DFT results

ZrTa3Si8 in Cm by SevenNet-l3i5 (machine-learned potential) (remark: without LO-TO splitting) => maximum zone-center phonon frequency (no LO-TO splitting) 419 cm-1
Al2AsSb in R3m, +1.2% shear deformation between [0001] and [1-100] by PET-OMat-S (machine-learned potential) (remark: without LO-TO splitting) => maximum zone-center phonon frequency (no LO-TO splitting) 349 cm-1
BAs in P6_3/mmc, under biaxial strain of -1% in the (0001) plane by rev-vdW-DF2 (remark: without LO-TO splitting) => maximum zone-center phonon frequency (no LO-TO splitting) 845 cm-1 [measured: unstrained BAs (zinc blende, F-43m): highest zone-centre phonon 698 cm⁻¹ (single crystal, 294 K, Raman spectroscopy)]
Re2LaSiC in Cmcm by SevenNet-l3i5 (machine-learned potential) (remark: without LO-TO splitting) => maximum zone-center phonon frequency (no LO-TO splitting) 767 cm-1
titanium oxide (TiO2) in P3_221, at the lattice parameters of SnO2 by DFT (PBEsol) (remark: without LO-TO splitting) => maximum zone-center phonon frequency (no LO-TO splitting) 935 cm-1 [measured: unstrained TiO2 (rutile, P42/mnm): highest zone-centre phonon 826 cm⁻¹ (Raman-active B2g mode)]
monoclinic Ag2CO3, +4.5% biaxial (100) strain at constant perpendicular cell length by PET-OMAD-S+D3(BJ) (machine-learned potential) (remark: without LO-TO splitting) => maximum zone-center phonon frequency (no LO-TO splitting) 1449 cm-1
CuAu-ordered AlGaN2, under biaxial strain of -1.5% in the (110) plane by DFT (PBEsol) (remark: without LO-TO splitting) => maximum zone-center phonon frequency (no LO-TO splitting) 694 cm-1
tungsten molybdenum oxide (WMoO4) in P-6m2 by PBE+D3(BJ) (remark: without LO-TO splitting) => maximum zone-center phonon frequency (no LO-TO splitting) 719 cm-1
HfAl intermetallic in P-6m2, at the lattice parameters of TiAl by DFT (PBE) (remark: without LO-TO splitting) => maximum zone-center phonon frequency (no LO-TO splitting) 367 cm-1
In2AsSb in P3m1 by AM05 (remark: without LO-TO splitting) => maximum zone-center phonon frequency (no LO-TO splitting) 200 cm-1
indium selenide (InSe), atomically thin sheet by AM05 (remark: without LO-TO splitting) => maximum zone-center phonon frequency (no LO-TO splitting) 227 cm-1
titanium tantalum carbide (TiTaC2) in Pmmn, under uniaxial strain of +2.4% in the [100] direction, other dimensions fixed by DFT (r2SCAN) (remark: without LO-TO splitting) => maximum zone-center phonon frequency (no LO-TO splitting) 648 cm-1
BaCdAsF in P4/nmm by DFT (PBEsol) (remark: without LO-TO splitting) => maximum zone-center phonon frequency (no LO-TO splitting) 250 cm-1
TaGeSi in I4mm, at the lattice parameters of WGeSi by DFT (PBE) (remark: without LO-TO splitting) => maximum zone-center phonon frequency (no LO-TO splitting) 341 cm-1
In4P2AsSb in Pmm2 by GFN1-xTB (tight binding) (remark: without LO-TO splitting) => maximum zone-center phonon frequency (no LO-TO splitting) 325 cm-1
LaNaAsI in P4/mmm by PET-OMat-S (machine-learned potential) (remark: without LO-TO splitting) => maximum zone-center phonon frequency (no LO-TO splitting) 168 cm-1
strontium titanium niobium oxide (Sr2TiNbO6) in P4/mmm, under biaxial strain of -3% in the (001) plane by DFT (PBEsol) (remark: without LO-TO splitting) => maximum zone-center phonon frequency (no LO-TO splitting) 871 cm-1
barium titanium tantalum oxide (Ba2TiTaO6) in P4/mmm by MACE-MPA-0 (machine-learned potential) (remark: without LO-TO splitting) => maximum zone-center phonon frequency (no LO-TO splitting) 485 cm-1
PtFeNi6 in Fm-3m by PET-OMat-S (machine-learned potential) (remark: without LO-TO splitting) => maximum zone-center phonon frequency (no LO-TO splitting) 286 cm-1
CuMgHBr2 in P2/m by MACE-MPA-0 (machine-learned potential) (remark: without LO-TO splitting) => maximum zone-center phonon frequency (no LO-TO splitting) 1413 cm-1
WTa7 in P2/m by PET-OMat-S (machine-learned potential) (remark: without LO-TO splitting) => maximum zone-center phonon frequency (no LO-TO splitting) 154 cm-1
strontium calcium tin oxide (SrCaSn2O6) in P4/mmm by MACE-MPA-0 (machine-learned potential) (remark: without LO-TO splitting) => maximum zone-center phonon frequency (no LO-TO splitting) 752 cm-1
strontium zirconium silicide (Sr5Zr3Si8) in C2 by SevenNet-0 (machine-learned potential) (remark: without LO-TO splitting) => maximum zone-center phonon frequency (no LO-TO splitting) 372 cm-1
C, atomically thin sheet, -3% uniaxial strain along the shortest lattice vector by DFT (PBE) (remark: without LO-TO splitting) => maximum zone-center phonon frequency (no LO-TO splitting) 1656 cm-1